Calculated properties

Crystal	Space group	Case	Theory	Volume [Å³/atom]	observed
Cl1 H2 I3 Lu1 Y1	#156	SL with (m, n) = (1, 1)	rVV10	25	-
rutile niobium dioxide	-	-	DFT-LDA	12	NbO2 (I41/a): volume 11.69 Å³/atom (diffraction)
Co10 Cu1 Pd1	#187	SL with (m, n) = (2, 2)	DFT (PBEsol)	11	-
V4MnCrAl2	P-4m2	1 + 1 superlattice	PET-OMat-S (machine-learned potential)	13	-
Mn1 Ni3 Pd2 Pt2	#129	SL with (m, n) = (2, 2)	DFT (PBEsol)	13	-
Pd5Ru	Cmmm	-	r2SCAN meta-GGA	15	-
Al2 Cu1 Ru1	#123	SL with (m, n) = (1, 1)	r2SCAN meta-GGA	13	-
lanthanum tantalate	#36	-	MACE-MPA-0 (machine-learned potential)	14	volume 13.63 Å³/atom (diffraction)